Computed values

compound & symmetry & system & functional & remark & result & experiment \\
\hline
InGa2AlP4 & No. 38 & - & DFT-PBEsol & - & volume per atom 21 Å3/atom & - \\
CaCdZn2O4 & No. 38 & - & MACE-MPA-0 (machine-learned potential) & - & polycrystalline shear modulus in the Voigt-Reuss-Hill approximation 20.40 GPa; isotropic Young's modulus in the Voigt–Reuss–Hill (VRH) scheme 57.02 GPa; highest Γ-point phonon frequency of the simulation cell 531.7 cm^-1; formation energy referenced to the Cmmm phases of CdZnO2 and CaZnO2 -0.174 meV atom⁻¹; ν_H 0.397; longitudinal wave velocity of the polycrystalline aggregate 5.066 km/s & - \\
SnPtS2Se2 & No. 6 & two-dimensional crystal, 2 layers & optB88-vdW & - & theoretical smallest direct gap 1.060 eV & - \\
wurtzite CdO & No. 186 & (11-20) face, 7.3 Å film & HSEsol & - & theoretical electronic band gap 1.8 eV & bulk CdO (Fm-3m): optical gap 2.1 eV (mostly optical data, may exceed electronic gap) \\
SrCu2Sb2 & No. 129 & point defect v_{Sb} (q = 0) (5-fold site), 30-atom cell, from the pure elements & PET-OMat-S (machine-learned potential) & - & defect formation enthalpy ΔH_f 2.4 eV & - \\
ordered PbSe0.5S0.5 & - & two-dimensional crystal & HSE06@PBE & - & ionization potential 4.8 eV & - \\
Mo3WTe8 & - & sheet & rSCAN & doubtful: it includes the strain energy of another functional's geometry & E_mix (reference: MoTe2 and WTe2 sheets of the same type) -1.250 meV atom⁻¹ & - \\
AlIn3GaP3As2 & No. 6 & - & MACE-MPA-0 (machine-learned potential) & - & ΔH_f -0.3 eV/atom & - \\
ThPb & R-3m & - & DFT-PBEsol & - & volume per atom 29 Å3/atom & ThPb (I41/amd): volume 29.15 Å³/atom (diffraction) \\
Mo2WSeS5 & - & two-dimensional crystal & DFT-PBEsol & doubtful & electron affinity (EA) 3.9 eV & - \\
AgIn & No. 187 & (11-20) face, 9.5 Å film & DFT-PBEsol & - & surface energy 0.6 J/m^2 & - \\
ordered Sc0.75In0.25N & No. 221 & - & DFT (LDA) & - & incompressibility 217 GPa & - \\